DFT results

Within PBE+D3, Sr2InNbO6 [P21/c] is found to have a cell length a of 5.736 Å, a b-axis length of 5.789 Å, a c of 9.957 Å and a lattice parameter β of 125.26 deg. Experiment gives it a = 5.735, b = 5.742 Å (neutron powder diffraction, on the paper's own axes).
Within optB86b-vdW, thallium (Tl) [No. 194] is found to have a cell length a of 3.512 Å and a c of 5.558 Å. In experiments on it, a = 3.456, c = 5.531 Å (alpha, hcp, 293 K).
Within r2SCAN meta-GGA, wurtzite beryllium oxide [No. 186] is found to have a volume of 6.9 Å³/atom. In experiments on BeO (P63mc), the volume is 6.90 Å³/atom (diffraction).
aragonite CaCO3 [Pnma] was studied in HSE06+D3, where its electronic part of the relative permittivity (εel) equals 2.68. Measurements on CaCO3 (calcite, R-3c) find an electronic permittivity of 2.683 (in the basal plane, extrapolated from visible refractive index, refractive index dispersion).
trirutile-type magnesium tantalate was studied in r2SCAN meta-GGA, where its E_f equals -3.13 eV/atom.
C15 ScAl2 [Fd-3m] was studied in HSE06+D3, where its volume equals 17.2 Å³/atom.
Fe₄O₅ [No. 63] was studied in DFT-LDA, where its E_f equals -1.23 eV/atom.
Within optB88-vdW, Heusler Ru2MnSi [Fm-3m] is found to have an E_f of -0.39 eV/atom.
NaV2O4 [C2/c] was studied in B3LYP, where its magnetization M equals 0.43 μ_B/atom.
Within PBE+U, spinel cobalt(II,III) oxide is found to have a polycrystalline shear modulus G of 84.2 GPa, an aggregate Young's modulus of 222 GPa, a polycrystalline Poisson's ratio ν of 0.316, a single-crystal elastic constant C11 of 285 GPa, a single-crystal elastic constant C12 of 159 GPa and a single-crystal elastic constant C13 of 159 GPa. Experimentally, Co3O4 (Fd-3m) has a shear modulus of 83.7 GPa (polycrystal, 295 K, resonant ultrasound spectroscopy), a Young's modulus of 219 GPa (polycrystal, 295 K, resonant ultrasound spectroscopy) and a Poisson's ratio of 0.308 (polycrystal, 295 K, resonant ultrasound spectroscopy).
Within BLYP, cubic perovskite europium titanate is found to have a cell length a of 3.966 Å. In the lab, it shows a = 3.908 Å (295 K, laboratory powder XRD).
hexagonal erbium disilicide was studied in rVV10, where its cell length a equals 4.115 Å and its c equals 3.890 Å. As measured, it has a = 3.78 Å (hexagonal).
Within revPBE+D3, YbIn3 [Pm-3m] is found to have a volume of 23.8 Å³/atom. When YbIn3 (Pm-3m) is measured, the volume is 24.60 Å³/atom (diffraction).
K4Nb6O17 [Pna21] was studied in DFT-LDA, where its volume equals 14.8 Å³/atom. Experiment gives it a volume of 15.55 Å³/atom (diffraction).
Within optB86b-vdW, alpha-lanthanum is found to have a bulk elastic modulus of 27 GPa. In experiments on La (P63/mmc), the bulk modulus is 28.4 GPa (polycrystal, 300 K).
Within revPBE+D3, tetragonal FeTe [P4/nmm] is found to have an E_f of -0.06 eV/atom.
Within DFT (PBE), alpha-antimony tetroxide is found to have an E_f of -1.31 eV/atom. Measurements on SbO2 (Pna21) find a formation enthalpy of -907.5 kJ/mol for Sb2O4 (cervantite, 298.15 K).
B2 CuSc [No. 221] was studied in r2SCAN meta-GGA, where its cell length a equals 3.236 Å. Experiment gives CuSc (Pm-3m) a = 3.256 Å (diffraction).
IrSb3 [Im-3] was studied in DFT (PBEsol), where its E_f equals -0.33 eV/atom. Experimentally, it has a formation enthalpy of -182 kJ/mol, or -0.4716 eV/atom (powder, high-temperature direct synthesis calorimetry).
Within vdW-DF3-opt2, T1-pentamolybdenum trisilicide is found to have a cell length a of 9.653 Å and a c of 4.896 Å. As measured, it has a = 9.62 Å (tI32).
wurtzite-stannite Cu₂MgS₄Si was studied in revPBE+D3, where its E_f equals -0.71 eV/atom.
ZrGeO4 [I41/a] was studied in revPBE, where its bulk elastic modulus equals 189 GPa. In the lab, ZrGeO4 (I41/a) shows a bulk modulus of 238 GPa.
Within revPBE+D3, copper(II) metaarsenite (CuAs₂O₄) [No. 135] (remark: without LO-TO splitting) is found to have a highest Γ-point phonon frequency of 742 cm-1. In experiments on it, the highest zone-centre phonon is 806.4 cm⁻¹ (tetragonal trippkeite (schafarzikite type), 295 K, Raman spectroscopy).
Within r²SCAN+D3, PdZr [No. 63] is found to have an E_f of -0.67 eV/atom. Experimentally, PdZr (Cm) has a formation enthalpy of -122.6 kJ/mol (high-temperature mixing calorimetry at 1400 K).
MnPd [No. 221] was studied in optB88-vdW, where its E_f equals -0.29 eV/atom.
Within r²SCAN+D3, AsCNb₂ MAX phase is found to have a longitudinal sound speed cl of 7.10 km s⁻¹, a transverse speed of sound of 4.11 km s⁻¹ and a θD of 557 K. As measured, it has a Debye temperature of 520 K (211 MAX phase, calorimetric).
α-strontium phosphate was studied in rev-vdW-DF2, where its polycrystalline shear modulus G equals 48.8 GPa, its aggregate Young's modulus equals 125 GPa, its polycrystalline Poisson's ratio ν equals 0.278, its single-crystal elastic constant C11 equals 155 GPa, its single-crystal elastic constant C12 equals 62.3 GPa and its single-crystal elastic constant C13 equals 53.8 GPa.
Within HSE06 hybrid DFT, Be₃Al₂Si₆O₁₈ beryl (r2SCAN-optimized structure) (remark: on the structure from r²SCAN, of the electrons alone, at long wavelengths) is found to have an index of refraction of 1.55 and a birefringence of 0.00266. In the lab, it shows a refractive index of 1.582 (beryl, single crystal, at 589 nm, mean of the principal indices) and a size of the birefringence of 0.006 (beryl, single crystal, at 589 nm).
Within RPA, cubic perovskite potassium manganese fluoride (after r2SCAN+U structural relaxation) is found to have a bulk elastic modulus of 71 GPa. Experimentally, it has a bulk modulus of 64 GPa (cubic perovskite, 298 K, Murnaghan equation of state fit, X-ray diffraction under pressure).
Within HSE06+D3, Tl3TaS4 [I-43m] is found to have a volume of 27.1 Å³/atom. Experimentally, it has a volume of 28.20 Å³/atom (diffraction).
Bi2Mo2O9 [P21/c] was studied in PBE+D3 (remark: D3 may have made this false), where its cell length a equals 11.899 Å, its b-axis length equals 10.851 Å, its c equals 16.863 Å and its lattice parameter β equals 134.65 deg.
Within PBE+D3, FeGeH₆O₆ [No. 1] (remark: D3 may have made this false) is found to have a magnetization M of 0.29 μ_B/atom.